DFT (PBEsol) run on hexagonal TiAgPt2 (P-6m2, #187) finished: bulk modulus = 184 GPa
DFT (PBEsol) run on IrRh (P4/mmm) finished: bulk modulus = 346 GPa
PET-OMAD-S (machine-learned potential) run on Al6PN5 (P31m) finished: bulk modulus = 167 GPa
DFT (PBEsol) run on NaCl-type yttrium antimonide finished: bulk modulus = 65 GPa; vs measured: bulk modulus 58 GPa (synchrotron powder X-ray diffraction under pressure)